formula & symmetry & system & theory & remark & electron affinity (EA) [eV] & experiment \\
\hline
ordered GaSe0.75S0.25 & Cm & sheet, 1L & PBEsol+D3+SOC & doubtful & 3.8 & - \\
silver copper chloride AgCuCl2 & P3m1 & (11-20)-oriented surface, slab thickness = 7.9 Å & PBE+D3 & - & 4.1 & - \\
SnGeSeTe & Pm & sheet, 1L & PBE & doubtful & 4.1 & - \\
cassiterite (SnO2) & - & (001)-oriented surface, slab thickness = 6.4 Å & PW91 & - & 6.1 & SnO2 (P42/mnm): electron affinity = 4.8 eV \\
wurtzite BP(11-20) surface & - & slab thickness = 6.3 Å & LDA & - & 4.6 & - \\
AlBP2(11-20) surface & P3m1 & slab thickness = 7.0 Å & HSE06@PBE & - & 3.8 & - \\
magnesium lead oxide MgPb3O4 & I4mm & sheet, 2 layers thick & r2SCAN & doubtful & 1.7 & - \\
lead tin oxide Pb5SnO6 & Pm & sheet, 1L & rVV10 & doubtful & 2.2 & - \\
indium selenide InSe & R3m & sheet, 1L & HSE06@PBE & - & 4.1 & InSe (layered, R3m): electron affinity = 4.45 eV (few layers) \\
MoO3-II & - & sheet, 2 layers thick & HSE06@PBE & - & 6.3 & MoO3 (Pnma): electron affinity = 6.4 eV \\
Ta2O5 & Cmmm & (010) surface, 13.0 Å film & PW91 & - & 4.7 & Ta2O5 (phase not stated): electron affinity = 3.3 eV \\
GaAlO3 & R3m & sheet, 1 layer & MS2 & doubtful & 6.8 & - \\